Calculated properties

At the GFN1-xTB (tight binding) level, Pb5Se2Te3 (C2/m) (-0.5% biaxial strain in the (001) plane) shows a cell volume per atom of 28.2 Å^3/atom. At the DFT (r2SCAN) level, Cd3Zn3STe5 (P3m1) shows a calculated bandgap of 0.90 eV. At the DFT (PBE) level, A7 Sb (ε_biax = -2% in the (10-10) plane) shows a strain energy of 4.469 meV per atom and an average in-plane stress (σxx + σyy)/2 (tensile > 0) of -1.203 GPa. At the CHGNet 0.3.0 (machine-learned potential) level, CuCrO2 (#12) (ε_biax = +0.5% in the (001) plane) (remark: doubtful) shows a strain energy of 0.256 meV per atom and an average in-plane stress (σxx + σyy)/2 (tensile > 0) of 0.694 GPa. According to B3PW91, Cd3HgS3Se (Pm) (+3% uniaxial strain along [001]) has a calculated min. direct gap of 1.514 eV. At the DFT (PBEsol) level, CsCl-type RbI (remark: without LO-TO splitting) shows a top zone-centre optical mode of 63 cm-1. Experimentally, RbI (Fm-3m) has a highest zone-centre phonon of 76 cm⁻¹ (film, far-infrared transmission). According to DFT (PBE), a free-standing 2D crystal of TaNbS2Se2 (-1% uniaxial strain along the shortest lattice vector) has a density of electronic states g(E) within roughly 0.2 eV on either side of the Fermi level of 0.521 states/eV per atom. At the DFT (PBE) level, ordered Ta0.5Nb0.5P (#25) (+0.5% strain applied along the [100] axis) shows a density of electronic states g(E) within roughly 0.2 eV on either side of the Fermi level of 0.182 states/eV per atom. At the EAM (force field) level, PdNi2 (#194) shows a cell volume per atom of 12.9 Å^3/atom. According to DFT (PBEsol), paraelectric LiNbO3 (R-3c) (at 2.5 GPa) has a cell volume per atom of 10.4 Å^3/atom. As measured, LiNbO3 (R-3c) at ambient pressure has a volume of 10.29 Å³/atom (diffraction). According to PET-OMAD-S+D3(BJ) (machine-learned potential), MoSTe (#164) (ε_biax = -1.5% in the (0001) plane) has a cell volume per atom of 19.0 Å^3/atom. According to DFT (r2SCAN), ordered Hf0.5Zr0.5N (#12) (ordered C2/m structure) has a volumetric mass density of 10.49 g/cm^3, a nearest-neighbor distance averaged over all atoms of 2.244 angstrom, a lattice parameter along the a axis of 5.581 angstrom, a lattice parameter b of 9.647 angstrom, a c of 5.568 angstrom and an angle between the a and c axes of the conventional cell of 109.4 °. At the DFT (PBE) level, Ni5Pd3 (#139) (ε_biax = +0.5% in the (001) plane) shows a strain component in the direction normal to (001) of -0.588 %. According to DFT (r2SCAN), AlB2-type VB2 (remark: without LO-TO splitting) has a top zone-centre optical mode of 937 cm-1. According to DFT (PBE), B2NP (P3m1) (remark: without LO-TO splitting) has a top zone-centre optical mode of 954 cm-1. According to PET-OMat-S (machine-learned potential), YLu2ScO6 (#146) (ε_biax = +1% in the (11-20) plane) has a strain energy of 2.053 meV per atom and an average in-plane stress (σxx + σyy)/2 (tensile > 0) of 2.304 GPa. At the DFT (PBEsol) level, Al2Sn2O7 (#12) (remark: doubtful: it relaxed to a cell whose proportions differ from the given one's by over 8%) shows a cell volume per atom of 12.6 Å^3/atom. At the PET-OMat-S (machine-learned potential) level, CoAl (P2/m) shows an E_form of -0.43 eV/atom. Experimentally, CoAl (Pm-3m) has a formation enthalpy of -108 kJ/mol, or -0.559 eV/atom. At the PBE+D3 level, Cd3ZnS4 (P-43m) shows a calculated min. direct gap of 1.486 eV. According to rSCAN, perovskite KZnF3 (#221) (-2.25% [001] uniaxial strain, lateral dimensions fixed) (remark: doubtful) has a harmonic mean of the directional hole effective masses of 1.120 m₀. According to SevenNet-l3i5 (machine-learned potential), HfNbTi2O8 (#8) has a bulk modulus of 163 GPa. According to MACE-MPA-0 (machine-learned potential), YAlTaNbO8 (#3) has a cell volume per atom of 11.9 Å^3/atom. At the PBE+D3(BJ) level, MgCd2Zn3O6 (#156) (remark: doubtful: the gap is so narrow that the bands may be inverted) shows an electron band mass of 0.12 m₀. At the DFT (r2SCAN) level, WS2 (Fd-3m) (on the lattice of SnS2) shows a bulk modulus of 5 GPa. Measurements on unstrained WS2 (P63/mmc) find a bulk modulus of 61 GPa.